TaWS2Se2 (space group P-6m2); LAK; calculated E_g: 0.00 eV
MgZnSe2 (space group R3m), +1.5% biaxial strain parallel to (0001), zero out-of-plane strain; PET-MAD-S 1.6 (machine-learned potential) (remark: without LO-TO splitting); highest optical phonon frequency at Γ: 291 1/cm
TaNbRu2 (space group Pmmm); PBEsol; cell volume per atom: 15.6 Å^3/atom
TiO2 (space group P6222), +1% biaxial strain in the (10-10) plane; PBE (remark: without LO-TO splitting); highest optical phonon frequency at Γ: 950 1/cm; vs observed: unstrained TiO2 (rutile, P42/mnm): highest zone-centre phonon 826 cm⁻¹ (single crystal, B2g mode)
NiFe (space group P4/nmm), biaxially strained by -2% in the (110) plane; PBE; cell volume per atom: 11.2 Å^3/atom; vs observed: unstrained NiFe (P4/mmm): volume 11.49 Å³/atom (diffraction)
Cd2PI (space group R3m), +0.75% biaxial strain in the (0001) plane; PBEsol; elastic strain energy: 0.934 meV per atom; average in-plane normal stress (+ tensile, − compressive): 0.721 GPa
Al2AsSb (space group P-4m2); PBEsol; frequency of the lowest Γ-point optical mode (negative values denote imaginary frequencies): 73.97 1/cm
BiScSe2Te, sheet; PBE; E_vac − E_CBM: 5.05 eV
Mg4GeSiO8 (space group F-43m); PBE0+D3(BJ)-ATM; calculated lowest direct bandgap: 6.691 eV
WMoSSe3 (space group P3m1); PBE+D3(BJ); average electron effective mass: 0.59 m0
WMoSe4 (space group P-6m2), +0.8% biaxial strain in the (0001) plane; PBE+D3(BJ); out-of-plane strain ε_⊥ for the (0001) orientation: -0.309 %
Na2Li2OSe (space group R3m); SevenNet-0 (machine-learned potential); formation enthalpy: -1.15 eV/atom
Sr3NiIrO6 (space group R-3c); PBEsol; density: 6.961 g/cm3; avg. NN distance r_NN: 2.140 Å; lattice parameter along the a axis: 9.472 Å; lattice parameter c: 11.23 Å; average of the 6 shortest interatomic distances from the Ni site: 2.147 Å; vs observed: a = 9.609, c = 11.168 Å (rhombohedral K4CdCl6-type spin chain, powder, 2 K, hexagonal setting, neutron diffraction)
B2 MnNi (space group Pm-3m); r2SCAN (remark: not the ground state); DOS within ~0.4 eV of E_F: 0.580 states/eV per atom; spin polarization P close to the Fermi level: 3.01 %; maximum spin magnetic moment on a single atom: 3.868 μB
WMoS2Se2 (space group Pm); revPBE; harmonic average of the effective mass of holes over crystal directions: 0.731 m0
Ga2SeS (space group P3m1), +1% uniaxial strain along [1-100]; PBE+D3(BJ); harmonic average of the effective mass of holes over crystal directions: 0.296 m0; elastic strain energy: 0.575 meV per atom; uniaxial tensile stress (negative in compression): 0.915 GPa
NbWS2Se2 (space group P-6m2), biaxially strained by +1% in the (0001) plane; PBE+D3(BJ); out-of-plane strain ε_⊥ for the (0001) orientation: -0.312 %
WVSe2Te2 (space group P-6m2), in the ferromagnetic phase; LDA; net magnetization: 0.12 Bohr magnetons per atom
PbZnTe2 (space group R-3m); r2SCAN; cell volume per atom: 28.8 Å^3/atom
CdHgTe2 (space group R3m), ε_[1-100] = -0.5%, uniaxial; PET-OMat-S (machine-learned potential); elastic strain energy: 0.107 meV per atom; uniaxial tensile stress (negative in compression): -0.187 GPa
LiHS (lithium hydrosulfide) (space group Ama2), +4.5% shear deformation between [001] and [010]; PBEsol (remark: without LO-TO splitting); highest optical phonon frequency at Γ: 2542 1/cm
VMoN2 (space group P-3m1); PBEsol; DOS within ~0.2 eV of E_F: 0.464 states/eV per atom; average Fermi velocity: 4.974 10⁵ m/s
HfPd (space group Cmcm), at the lattice parameters of HfAl; r2SCAN (remark: without LO-TO splitting); highest optical phonon frequency at Γ: 178 1/cm
BaCr2Al2O7 (space group Cmcm); PBE+U; net magnetization: 0.50 Bohr magnetons per atom
ZrSnS4, two-dimensional structure, uniaxially strained in-plane by +2.4%, normal to a shortest lattice vector, remaining dimensions unchanged; PBEsol; IP: 6.52 eV
TiS2 (space group P-3m1), +1.2% uniaxial strain along [1-100]; PBE+D3(BJ); average transverse strain: -0.211 %
MgLa2SiO6 (space group P4/mmm); HSE06@PBE; calculated lowest direct bandgap: 4.994 eV
C (carbon) (space group Fd-3m); PW91; calculated lowest direct bandgap: 5.641 eV; vs observed: smallest direct gap 7.06 eV (extrapolated to 0 K, by spectroscopic ellipsometry, on type IIa diamond, or 7.14 eV by another analysis of the spectra)
NbRuCN (space group P3m1); PBEsol; formation enthalpy: -0.21 eV/atom
cubic calcium zirconate (space group Pm-3m); HSE06@PBE; calculated lowest direct bandgap: 5.654 eV
Ba2LaNbS6 (space group C2/m); PBE; calculated E_g: 0.78 eV
HfMoS4, sheet, on the lattice of TiMoS4; PBE; E_vac − E_F: 6.18 eV